We ran DFT-PBEsol on Sr$_{2}$Pd$_{3}$ZnGe$_{4}$ (space group P$\bar{4}$m2) ([001] axis strained uniaxially by +0.5%) and found that its atomic volume is 19 Å³ per atom. When Ru$_{2}$PdNi$_{3}$GeSi$_{2}$ (space group Ama2) (at p = 3 GPa) is calculated with PET-OMat-S (machine-learned potential), the atomic volume is 12 Å³ per atom. We ran DFT-HSE06 on Fe$_{3}$Co$_{4}$Sn$_{2}$ (space group P$\bar{3}$m1) and found that its atomic volume is 14 Å³ per atom. We ran DFT-r2SCAN on MgCu$_{2}$In$_{2}$S$_{5}$ (space group Cc) and found that its atomic volume is 21 Å³ per atom. When ZnMoF6 (space group R-3) is calculated with DFT-PBEsol, the atomic volume is 13 Å³ per atom. When AuCl$_{3}$ (space group P2$_{1}$/c) (+1.5% (001) biaxial strain) is calculated with r2SCAN+D3(BJ), the atomic volume is 26 Å³ per atom. In the lab, unstrained AuCl3 (P21/c) shows a volume of 26.81 Å³/atom (diffraction). We ran DFT-PBEsol on rock-salt GaP (space group Fm-3m) and found that its atomic volume is 16 Å³ per atom. When GaP (F-43m) is measured, the volume is 20.24 Å³/atom (diffraction). When Os$_{2}$PO$_{5}$ (space group I4$_{1}$/amd) ([001] axis strained uniaxially by -3%) is calculated with DFT-r2SCAN, the atomic volume is 12 Å³ per atom. When CdBi$_{2}$S$_{4}$ (space group R$\bar{3}$m) ([1$\bar{1}$00] axis strained uniaxially by +0.75%) is calculated with MACE-MPA-0+D3(BJ) (machine-learned potential), the atomic volume is 24 Å³ per atom. When beta-BBO (BaB$_{2}$O$_{4}$) ([0001] axis strained uniaxially by +1%) is calculated with PET-OMat-S (machine-learned potential), the atomic volume is 15 Å³ per atom. In the lab, unstrained BaB2O4 (R3c) shows a volume of 13.88 Å³/atom (223 K, diffraction). We ran DFT-r2SCAN on ordered K$_{1.5}$Rb$_{1.5}$H$_{2}$F (space group C2) and found that its atomic volume is 23 Å³ per atom. We ran HSE06+D3 on C$_{10}$H$_{4}$N$_{4}$S$_{4}$ (space group P2$_{1}$/c) (at p = 4 GPa) and found that its atomic volume is 11 Å³ per atom. As measured, C10H4N4S4 (P21/c) at ambient pressure has a volume of 13.06 Å³/atom (291 K, diffraction). When BaCu$_{2}$O$_{3}$ (space group Cmmm) is calculated with MACE-MPA-0 (machine-learned potential), the atomic volume is 16 Å³ per atom. When YbAsO4 (space group I41/amd) is calculated with DFT-r2SCAN, the atomic volume is 13 Å³ per atom. In the lab, it shows a volume of 12.64 Å³/atom (293 K, diffraction). We ran DFT-PBEsol on YNbSe$_{4}$ (space group I4$_{1}$/a) (at p = 2 GPa) and found that its atomic volume is 25 Å³ per atom. When Ca$_{2}$IrO$_{4}$ (space group P4/mmm) is calculated with DFT-r2SCAN (remark: doubtful: a missing or small moment may come from starting with too little spin, or none), the atomic volume is 14 Å³ per atom. In the lab, Ca2IrO4 (P-62m) shows a volume of 11.70 Å³/atom (diffraction).